According to BLYP, tetragonal Hf4RuN4 (I4/m) has a theoretical band-gap energy of 0.00 eV.

According to HSE06 hybrid DFT, cubic Ba2IrO6 (Fm-3m) ((110)-plane biaxial strain: +4.5%) (remark: doubtful: the cell isn't fully relaxed) has a near-Fermi-level density of states (DOS, window half-width ≈ 0.2 eV) of 0.562 states/eV per atom, a strain energy of 15.90 meV/atom and a mean in-plane stress σ_∥ (positive = tensile) of 3.736 GPa.

At the r2SCAN meta-GGA level, MgPb4SSe4 (I4/m) (+1% biaxial strain in the (001) plane, other dimensions held) shows a reciprocal of the direction-averaged inverse hole effective mass of 0.232 mₑ.

According to DFT (PBEsol), tetragonal MnCo3Pt2Ni2 (P-4m2) (at 16 gigapascals) has a near-Fermi-level density of states (DOS, window half-width ≈ 0.2 eV) of 1.184 states/eV per atom, a near-E_F spin polarization of -5.68 % and a maximum site-projected spin moment of 2.818 μB.

According to DFT (PBEsol), monoclinic Au2Sn2Te3 (P2_1/c) (lattice fixed to that of Ag2Sn2Te3) has an average nearest-neighbor distance of 2.763 angstrom and a mean Au-site bond distance (CN = 7) of 3.140 angstrom.

At the r2SCAN meta-GGA level, Hf2CS MAX phase ((0001)-plane biaxial strain: -1%) shows a strain perpendicular to the (0001) plane of 0.645 %.

According to PET-OMat-S (machine-learned potential), rhombohedral Ga2Al5As7 (R3m) (remark: without LO-TO splitting) has a highest-frequency Γ mode without LO–TO splitting of 373 cm⁻¹.

According to HSE06+D3, C6H8O4 (P1) (+3.6% biaxial strain in the (010) plane) (remark: doubtful) has a reciprocal of the direction-averaged inverse hole effective mass of 4.549 mₑ.

According to optB86b-vdW, hexagonal Y3Pd2In3 (P-62m) ((0001)-plane biaxial strain: -2.4%) (remark: doubtful) has a near-Fermi-level density of states (DOS, window half-width ≈ 0.2 eV) of 0.699 states/eV per atom.

According to r2SCAN+rVV10, orthorhombic lithium nitridoferrate(II) (Li4FeN2) (Immm) has a total magnetic moment per atom of 0.36 μB/atom.

At the r2SCAN meta-GGA level, monoclinic Ag4Au4Al (Cm) ((001)-plane biaxial strain: +1%) shows a longest Ag–neighbour distance in the first coordination sphere of 3.012 angstrom and a strain perpendicular to the (001) plane of -1.502 %.

At the PET-MAD-S 1.6 (machine-learned potential) level, InScS2 (P2) shows a lowest zone-center optical phonon frequency (negative if imaginary) of 17.33 cm⁻¹.

According to r2SCAN+D3(BJ), trigonal Sb4TeSe3Cl4 (P3m1) ((0001)-plane biaxial strain: -1.6%) has a conduction-band effective mass of 0.25 mₑ.

According to rVV10, hexagonal GaB5N4P2 (P-6m2) has a formation energy per atom of 0.11 eV/atom.

At the r2SCAN+SOC level, orthorhombic uranium diarsenide (UAs2) (Pnma) shows a total magnetic moment per atom of 0.63 μB/atom.

At the r2SCAN meta-GGA level, Ti2TaNbNi2Al10 (I4/mmm) shows an elastic tensor component C13 of 75.48 GPa, an elastic tensor component C33 of 231.4 GPa, an elastic tensor component C44 of 94.65 GPa, a maximum site-projected spin moment of 0.593 μB, a polycrystalline Poisson's ratio ν (Hill average) of 0.243 and a longitudinal sound speed in the polycrystalline material of 6.831 km s⁻¹.

According to rev-vdW-DF2, ZrSnPtSe6 (P3m1) has a formation energy per atom of -0.69 eV/atom.

At the r2SCAN meta-GGA level, PbSnO3 (R3c) shows a volume per atom of 13.7 A^3/atom. In experiments on PbSnO3 (Fd-3m), the volume is 15.39 Å³/atom (diffraction).

At the DFT (PBEsol) level, MgZn4SSe4 (R3m) (+0.75% biaxial strain in the (10-10) plane) shows a reciprocal of the direction-averaged inverse hole effective mass of 0.315 mₑ, a strain energy of 0.757 meV/atom and a mean in-plane stress σ_∥ (positive = tensile) of 0.803 GPa.

At the r2SCAN meta-GGA level, orthorhombic AgPSe (Pnma) shows a volume per atom of 22.7 A^3/atom.

According to PET-OMat-S (machine-learned potential), MgZrPdCd (F-43m) has a longitudinal sound speed in the polycrystalline material of 4.340 km s⁻¹, an aggregate shear-wave velocity V_S of 2.072 km s⁻¹ and a Θ_D (elastic) of 259.2 K.

According to DFT (PBEsol), rhombohedral LiRuSe3 (R-3) has a formation energy per atom of -0.42 eV/atom.

According to r2SCAN meta-GGA, rhombohedral MgCd6S7 (R3m) (+1.5% equibiaxial strain in (0001), other strain components zero) has a theoretical band-gap energy of 1.70 eV.

According to MACE-MPA-0 (machine-learned potential), Ru3RhPt2 (P3m1) has a K_0 of 276 GPa.

According to DFT (PBEsol), tetragonal RuFeCoGa (P-42m) has a formation energy per atom of -0.16 eV/atom.

According to HSE06 hybrid DFT, CuAl2S3I (Cm) (+3% uniaxial strain along [100]) has a longest I–neighbour distance in the first coordination sphere of 2.707 angstrom and a strain averaged over the two transverse directions of -0.536 %.

At the DFT (PBEsol) level, Al7N5As2 (R3m) shows a theoretical band-gap energy of 0.00 eV.

At the DFT (PBEsol) level, UAsS (I4/mmm) shows an elastic tensor component C13 of 47.62 GPa, an elastic tensor component C33 of 188.2 GPa, an elastic tensor component C44 of 62.80 GPa, a maximum site-projected spin moment of 1.804 μB, a polycrystalline Poisson's ratio ν (Hill average) of 0.262 and a longitudinal sound speed in the polycrystalline material of 4.355 km s⁻¹. In the lab, UAsS (P4/nmm) shows an ordered moment of 1.24 μB (for U, 4 K, neutron powder diffraction).

At the MACE-MPA-0 (machine-learned potential) level, hexagonal Sc3Pd2Zn3Ga (P-6) shows an arithmetic mean of the Voigt and Reuss shear moduli of 35.51 GPa, an isotropic Young's modulus in the Voigt–Reuss–Hill (VRH) scheme of 93.40 GPa, an elastic tensor component C11 of 139.5 GPa, an elastic tensor component C12 of 62.56 GPa, an elastic tensor component C13 of 71.72 GPa and an elastic tensor component C33 of 87.34 GPa.

At the DFT-LDA level, orthorhombic ScInTe3 (Cmc2_1) (-4.5% uniaxial strain parallel to [100]) (remark: doubtful: the gap is so narrow that the bands may be crossed or inverted) shows a theoretical direct gap E_g,dir of 0.328 eV.

According to LDA (VWN), monoclinic PtCuZn4 (C2/m) has a near-Fermi-level density of states (DOS, window half-width ≈ 0.2 eV) of 0.300 states/eV per atom.

At the HSE06+D3 level, triclinic C7H6ClNO2 (P-1) (at 1.5 gigapascals) (remark: doubtful: two programs disagree under rVV10) shows a reciprocal of the direction-averaged inverse hole effective mass of 3.586 mₑ.